Simulation summary

Crystal; Symmetry; Case; Functional; Remark; Result; measured
CuPt-ordered GaAlAs2; R3m, No. 160; -; vdW-DF-cx; -; electron band mass 0.06 m_e; -
tetragonal Zr2Ag; I4/mmm, No. 139; (001) biaxial strain, ε_∥ = +1.5%, ε_⊥ = 0; DFT (PBEsol); -; bulk resistivity at room temperature 26.9 μΩ·cm; -
trigonal GaBP2; P3m1, No. 156; +1.2% (0001) biaxial strain; DFT (PBEsol); without LO-TO splitting; ω_max(Γ) 703 cm⁻¹; -
tetragonal CdPbSe2; P-4m2, No. 115; -; r2SCAN+SOC; -; computed band gap E_g 0.99 eV; -
rhombohedral InGaNAs; R3m, No. 160; -; DFT (PBEsol); -; mean atomic volume 18.7 Å^3/atom; -
silicon (Si); -; 4 GPa; DFT (PBEsol); -; bulk modulus B_0 110 GPa; Si (Fd-3m) at ambient pressure: bulk modulus 99 GPa (experimental reference value)
tetragonal MgZnO2; P-4m2, No. 115; -; GW (G0W0 from PBE); -; computed band gap E_g 3.77 eV; MgZnO2 (alloy, P63mc): band gap 4.5 eV (film)
Ta3NbC4; Pm-3m; -; DFT (PBE); -; "highest zone-center phonon frequency of the computed cell 603.8 cm⁻¹; energy relative to the composition-weighted average of TaC and NbC in their Fm-3m forms -2.386 meV atom⁻¹"; -